First-principles data

r²SCAN gives hexagonal tantalum diboride an average volume per atom of 9.1 Å^3/atom. As measured, TaB2 (P6/mmm) has a volume of 8.98 Å³/atom (diffraction).
PBE gives trirutile magnesium ditantalate a formation energy of -2.89 eV per atom.
rev-vdW-DF2 gives hexagonal boron monophosphide (BP) (P-6m2) ((0001)-plane biaxial strain: +1%) an electron effective mass m* of 0.34 m₀. As measured, unstrained BP (zincblende, F-43m) has an electron mass of 0.67 m_e (300 K).
r²SCAN gives monoclinic Sn2Si2CGe3 (Pm) an average DOS within approximately ±0.2 eV of the Fermi level of 0.024 states/eV per atom.
rSCAN gives rhombohedral magnesium silicon nitride (MgSiN2) (R3m) an electron effective mass m* of 0.29 m₀.
AM05 predicts that a 2D sheet of magnesium diiodide (MgI2) has a conduction band minimum below the vacuum level of 2.67 eV.
PBEsol gives K3NaSe2O8 (P-3m1) (on the lattice of K3NaS2O8) an isotropic shear modulus μ (Hill approximation) of 24.92 GPa, a polycrystalline Young's modulus (Hill) of 63.82 GPa, a stiffness matrix element C11 of 82.58 GPa, a stiffness matrix element C12 of 32.42 GPa and a stiffness matrix element C13 of 23.63 GPa.
PET-OMat-S (machine-learned potential) gives YSc2N3 (Cmcm) (-1.5% uniaxial strain along [010]) an average volume per atom of 14.8 Å^3/atom.